Simulation summary

| crystal | symmetry | system | theory | remark | result | experiment |
|---|---|---|---|---|---|---|
| trigonal Mo4S5Se3 | #156 | -1% isotropic strain within the (0001) plane | GFN1-xTB (tight binding) | doubtful: it relaxed to a cell whose proportions differ from the given one's by over 8% | theoretical minimum direct band gap 0.247 eV | - |
| rhombohedral NiPt | #166 | - | DFT (PBE) | - | N(E) within ~0.2 eV of EF 1.433 states/eV per atom; average vF 3.401 10⁵ m/s; near-EF spin polarization -66.99 %; largest local magnetic moment (spin contribution) 0.820 Bohr magnetons | Ni0.5Pt0.5 (alloy, Fm-3m): ordered moment 0.28 μB (for Ni, magnetic diffuse neutron scattering) |
| orthorhombic Hf3Ge3N8 | #44 | - | r2SCAN+D3(BJ)-ATM | - | lowest q = 0 optical phonon frequency ν_opt (minus sign if imaginary) 83.04 cm⁻¹; mean clamped-ion dielectric constant 7.770; orientationally averaged refractive index in the long-wavelength limit 2.788 | - |
| MnZrO3 | R-3 | - | DFT (PBEsol) | doubtful | directionally averaged hole effective mass (harmonic mean) 3.573 mₑ | - |
| tetragonal Pb3Mo2O7 | #139 | - | DFT (r2SCAN) | - | E_form -1.56 eV atom⁻¹ | - |
| tetragonal LiBaGaP2 | #119 | - | RPBE | - | E_form -0.78 eV atom⁻¹ | - |
| rhombohedral ZrRuN2 | #166 | pressure: 10 GPa | DFT (r2SCAN) | - | cell length a 3.280 Å; lattice parameter c 13.28 Å; density ρ 8.871 g/cm3; mean nearest-neighbour distance 2.176 Å; average distance from the Ru site to its 6 nearest neighbors 2.157 Å | - |
| ReAsBr | P-6m2 | - | rVV10 | - | E_form 0.34 eV atom⁻¹ | - |